Computed values

Q: What does HSE06 give for the La2 Mg1 O6 V1 (11-20) surface (space group R-3, #148) (11.1 Å film)?
A: The calculated band gap is 2.5 eV.

Task: estimate the PBEsol+DMFT result for the Ge1 Nb1 Ni1 (100) surface (space group Pnma, #62) (6.2 Å film).
Answer: calculated band gap 0.0 eV

Task: estimate the HSE06 result for the (110) surface of MgPd2Cu (space group Fm-3m) (4.3 Å film).
Answer: calculated band gap 0.0 eV

Q: What does MGGAC give for the In1 Ni1 Y2 (110) surface (space group P4/mmm, #123) (12.0 Å film)?
A: The calculated band gap is 0.0 eV.

Q: What does r²SCAN give for the Ca1 In1 N1 Sr1 (001) surface (space group Cmcm, #63) (4.9 Å film)?
A: The calculated band gap is 0.0 eV.

Task: estimate the r²SCAN result for the Mo1 Ta3 W2 (110) surface (space group P4/mmm, #123) (9.1 Å film).
Answer: calculated band gap 0.0 eV

Task: estimate the MS-PBEl result for Hf1 N4 Ti1 Zr2 (space group P4mm, #99).
Answer: calculated band gap 0.0 eV

Q: What does v2-sregTM give for a 2D form of Ag1 B1 Se2 (space group P-1, #2) (2 layers)?
A: The calculated band gap is 1.5 eV.

Q: What does r²SCAN give for the Al1 K1 O6 Ti2 (110) surface (space group C2/c, #15) (13.5 Å film)?
A: The calculated band gap is 4.3 eV.

Task: estimate the HSE06 result for the B6 Mo1 Zr2 (10-10) surface (space group P6/mmm, #191) (4.6 Å film).
Answer: calculated band gap 0.0 eV

Q: What does HSE06 give for Cs2KRbCa4Bi4 (space group I4mm)?
A: The calculated band gap is 1.4 eV.

Q: What does TM give for chalcopyrite CuInSe2 (space group I-42d)?
A: The calculated band gap is 0.0 eV.
Experimentally, it has a band gap of 1.04 eV (chalcopyrite, single crystal, 300 K, spectroscopic ellipsometry).

Q: What does r2SCAN+rVV10 give for Nb1 Sn1 Y1 (space group P4/nmm, #129)?
A: The calculated band gap is 0.0 eV.

Q: What does HSE06 give for a (100)-oriented film of Ca1 In2 Pd4 (about 12 Å thick (on the ordered crystal's own axes), with Sr for the outermost Ca)?
A: The calculated band gap is 0.0 eV.

Task: estimate the r2SCAN+rVV10 result for Fe1 O3 Sr2 (space group Immm, #71) (remark: doubtful: the gap is so narrow that the bands may be crossed or inverted).
Answer: calculated band gap 0.1 eV

Task: estimate the GW (G0W0 from PBEsol) result for Hf1 Li2 N6 Zr3 (space group Cm, #8).
Answer: calculated band gap 2.5 eV

Q: What does HISS give for the (10-10) surface of Ti3Cu4Ge2 (space group P-62m) (10.6 Å film)?
A: The calculated band gap is 0.0 eV.

Task: estimate the LDA result for Bi2 Ga1 Hf1 Zr5 (space group Amm2, #38).
Answer: calculated band gap 0.0 eV

Q: What does N12-SX give for a (010) film of PbS2 (about 10 Å thick, with Sn for the outermost Pb)?
A: The calculated band gap is 1.1 eV.

Q: What does r²SCAN give for Ge1 Ti2 (space group I4/mcm, #140)?
A: The calculated band gap is 0.0 eV.

Task: estimate the HSE06 result for the Pd1 Rh2 Ru1 (11-20) surface (space group R-3m, #166) (5.4 Å film).
Answer: calculated band gap 0.0 eV

Q: What does rev-vdW-DF2 give for S4 Se1 Te1 W3 (space group Cm, #8)?
A: The calculated band gap is 0.8 eV.

Task: estimate the r²SCAN result for the C2 N2 Nb3 Ti1 (100) surface (space group I4/mmm, #139) (4.4 Å film).
Answer: calculated band gap 0.0 eV

Task: estimate the WC result for a (110)-oriented film of lanthanum antimonide (LaSb) (about 15 Å thick).
Answer: calculated band gap 0.0 eV

Task: estimate the HSE06 result for the (11-20) surface of In2CuAu3Sn3 (space group P3m1) (4.6 Å film).
Answer: calculated band gap 0.0 eV

Task: estimate the LDA result for the Al3 In1 P4 (010) surface (space group Cm, #8) (7.9 Å film).
Answer: calculated band gap 1.9 eV

Q: What does HSE06 give for ScZnSn (space group Pnma)?
A: The calculated band gap is 0.0 eV.

Task: estimate the PBEsol+DMFT result for the Co4 Fe5 Ge1 (100) surface (space group C2/m, #12) (11.5 Å film).
Answer: calculated band gap 0.0 eV

Q: What does PBEsol give for the (311) surface of L12 Pt3Ag (space group Pm-3m) (5.9 Å film)?
A: The calculated band gap is 0.0 eV.

Q: What does revM06 give for Ga2Te2S3 (space group C2/m)?
A: The calculated band gap is 2.4 eV.

Task: estimate the HSEsol result for I8 Li4 Pb1 Sn1 (space group P-1, #2).
Answer: calculated band gap 2.6 eV

Q: What does HSEsol give for Co1 Ir1 Rh2 Zr4 (space group Pm, #6)?
A: The calculated band gap is 0.0 eV.